At the DFT (PBEsol) level, TiV5 (Cmmm) shows a V/N of 13.5 Å³/atom.
At the DFT (PBEsol) level, Hf2PtNiGe2 (Cm) shows a V/N of 17.7 Å³/atom.
According to revTPSS, tetragonal SiS2 has a V/N of 22.3 Å³/atom. When it is measured, the volume is 21.34 Å³/atom (diffraction).
At the MACE-MPA-0 (machine-learned potential) level, ordered Ge0.5Sn0.25Si0.25O2 (P-1) shows a V/N of 9.9 Å³/atom.
According to DFT (PBEsol), ordered Ag2Te1.5Se0.5S (Cm) has a V/N of 25.0 Å³/atom.
At the DFT (PBEsol) level, Ti3Pt2NiSi3 (Imm2) shows a V/N of 15.8 Å³/atom.
According to DFT (PBEsol), ordered Ba0.5Sr0.25Ca0.25TiO3 (I4mm) has a V/N of 12.1 Å³/atom.
According to PET-OMAD-S (machine-learned potential), Cu5Zn6 (Immm) has a V/N of 12.8 Å³/atom.